The (100) facet of Cs3Cu8Se6 [C2/m] was studied in DFT-PBE, where its surface energy equals 0.13 J/m².

Na2SnCl6 [R3] was studied in r²SCAN, averaged at 300 K, where its mean hole mass equals 18.37 mₑ.

Within hybrid DFT (HSE06), LaGaBr6 [P2] is found to have a net magnetic moment of 0.00 μB per atom.

ScRu2Sb [Fm-3m] was studied in r²SCAN+rVV10, where its net magnetic moment equals 0.00 μB per atom.

Zr2GaC [P63/mmc] was studied in r²SCAN+rVV10, where its volume equals 16.9 Å³ per atom.

A H interstitial defect in K3BO3 [P21/c] was studied in the study of a defect in DD-RSH-CAM (on r²SCAN+rVV10's structures), where its interstitial hydrogen's donor level below the conduction-band bottom, by DD-RSH-CAM equals 2.57 eV, its defect's acceptor level by DD-RSH-CAM, above the valence-band top equals 4.92 eV and its defect's deepest level by DD-RSH-CAM, from the nearer band edge equals 2.57 eV.

Within DFT (r2SCAN), the (103) facet of RaNi2As2 [I4/mmm] (spin polarisation off) is found to have a work function of 3.43 eV.

PtP2 [Pnnm] was studied in DFT (r2SCAN), where its formation energy equals -0.75 eV per atom.

Within DFT-PBE, α-MoSi2 is found to have a volume of 13.6 Å³ per atom. Experiment gives MoSi2 (I4/mmm) a volume of 13.42 Å³/atom (diffraction).

antifluorite Na2S [Fm-3m] was studied in hybrid DFT (HSE06), where its calculated least direct gap equals 3.53 eV.

V2BN [Cmcm] was studied in r²SCAN+rVV10, where its volume equals 8.7 Å³ per atom.

Gd2Fe2I [P-6m2] was studied in DFT (r2SCAN), where its calculated band gap equals 0.00 eV.

Within an estimate of Eu²⁺'s light (r²SCAN+U ΔSCF and a learned potential's force constants, scaled to measurement), BaHBr [P4/nmm] is found to have an estimated energy of Eu²⁺'s 5d-4f emission of 2.27 eV.

Within PBEsol, Si: silicon with 1 In and 2 Si added, in charge state +2, structure a4517e is found to have an energy from the start of -0.90 eV.

RaZnOS [Cmcm] was studied in DFT (r2SCAN), where its density equals 6.80 g/cm³, its energy above competing phases equals -18 meV/atom and its cohesive energy equals 4.15 eV/atom.

Within PBEsol, Al2O3: the α-Al2O3(0001) surface with 1 Cl, 1 F and 2 H added, and 1 O removed, structure f0c656 is found to have an energy from the start of -1.03 eV.

rock-salt InTe was studied in DFT-PBE, where its net magnetic moment equals 0.00 μB per atom.

W-4Os (ε_glide = −1%) was studied in PBE in a virtual crystal, where its shear modulus equals 155 GPa, its tetragonal shear modulus C′ equals 162 GPa and its Peierls stress equals 1.30 GPa.

Within r²SCAN+rVV10, RbPb2Br5 [I4/mcm] is found to have a density of 5.88 g/cm³, an energy above competing phases of -22 meV/atom and a cohesive energy of 3.13 eV/atom.

Within DFT (r2SCAN), Cs2HfCl6 [Fm-3m] is found to have a formation energy of -2.34 eV per atom.

The (001) facet of scheelite-type HfGeO4 was studied in DFT (r2SCAN), where its surface energy equals 1.19 J/m².

RbBiO2 [C2/c] was studied in r²SCAN+rVV10, where its volume equals 20.5 Å³ per atom.

Within r²SCAN+rVV10, the (11-20) facet of SrInGeH [P3m1] is found to have an ionization potential of 4.15 eV.

Within DFT-PBE, Sr2IrAu [Fm-3m] is found to have a formation energy of -0.31 eV per atom.